Simulation summary

## ZrNb3S8 (P-3m1, no. 164)
BEEF-vdW results
remark: without LO-TO splitting
highest-frequency Γ mode without LO–TO splitting: 371 cm-1

## hexagonal Pd2Ge (P-62m, no. 189), +3% biaxial strain in the (0001) plane, other dimensions held
PBEsol results
remark: without LO-TO splitting
highest-frequency Γ mode without LO–TO splitting: 205 cm-1

## Mg2Zn3S3Te2 (R3m)
r²SCAN results
remark: without LO-TO splitting
highest-frequency Γ mode without LO–TO splitting: 366 cm-1

## CaSn2Sb (P4/mmm, no. 123), -1.5% biaxial strain in the (001) plane
HSE06 results
remark: without LO-TO splitting
highest-frequency Γ mode without LO–TO splitting: 194 cm-1

## ordered Hg0.6Zn0.4Se0.4Te0.6 (R3m, no. 160)
r²SCAN results
remark: without LO-TO splitting
highest-frequency Γ mode without LO–TO splitting: 213 cm-1

## Zn8AgAu (P2/m, no. 10), on the lattice of Ni8AgAu
PBEsol results
remark: without LO-TO splitting
highest-frequency Γ mode without LO–TO splitting: 321 cm-1

## MgGeAs2 (I-42d)
LDA results
remark: without LO-TO splitting
highest-frequency Γ mode without LO–TO splitting: 302 cm-1

## NdOF (P4/nmm, no. 129)
MACE-MPA-0 (machine-learned potential) results
remark: without LO-TO splitting
highest-frequency Γ mode without LO–TO splitting: 506 cm-1
measured: NdOF (R-3m): highest zone-centre phonon 431.6 cm⁻¹ (powder, 1.7 K, Raman)